Simulation summary

- monoclinic ZnHg5S5Te in Cm: PET-OMat-S (machine-learned potential) atomic volume 30.0 Å^3/atom
- chalcopyrite AlCuSe2, +2.25% uniaxial strain along [110]: PET-OMat-S (machine-learned potential) atomic volume 22.3 Å^3/atom [expt.: unstrained AlCuSe2 (I-42d): volume 21.54 Å³/atom (diffraction)]
- monoclinic ZrHf2Ca3N6 in C2/m: DFT (PBEsol) atomic volume 12.8 Å^3/atom
- tetragonal SnBaF4 in P4/mmm: DFT (PBEsol) atomic volume 17.7 Å^3/atom
- HfGeO4 in Cmmm: SevenNet-0 (machine-learned potential) atomic volume 11.2 Å^3/atom [expt.: HfGeO4 (I41/a): volume 10.34 Å³/atom (diffraction)]
- nine-layer rhombohedral RuBaO3, +1.6% uniaxial strain along [0001]: hybrid DFT (HSE06) atomic volume 13.7 Å^3/atom [expt.: unstrained RuBaO3 (R-3m): volume 13.78 Å³/atom (diffraction)]
- BaSrAgZn in R3m: DFT (LDA) atomic volume 33.7 Å^3/atom
- Pb2IrO3 in Immm: DFT (PBEsol) atomic volume 15.6 Å^3/atom
- MgB2C2 in Pnnm: DFT (r2SCAN) atomic volume 9.2 Å^3/atom
- cubic Ni3Ta in Pm-3n: DFT (r2SCAN) atomic volume 12.2 Å^3/atom [expt.: Ni3Ta (Pmmn): volume 12.34 Å³/atom (diffraction)]
- rhombohedral CoRuVSi3 in R3m: HISS atomic volume 13.6 Å^3/atom
- tetragonal Pd2VMg in P4/mmm: PET-OMAD-S (machine-learned potential) atomic volume 14.5 Å^3/atom
- tetragonal Ag2Cs3I in P4/mmm: DFT (r2SCAN) atomic volume 46.0 Å^3/atom
- orthorhombic ordered Ba0.25Sr0.75O2 in Imm2: hybrid DFT (HSE06) atomic volume 18.3 Å^3/atom
- orthorhombic PdBaP2 in Cmcm: DFT (PBEsol) atomic volume 20.3 Å^3/atom
- triclinic ordered Ta0.5Nb0.5Mo4 in P-1: hybrid DFT (HSE06) atomic volume 15.8 Å^3/atom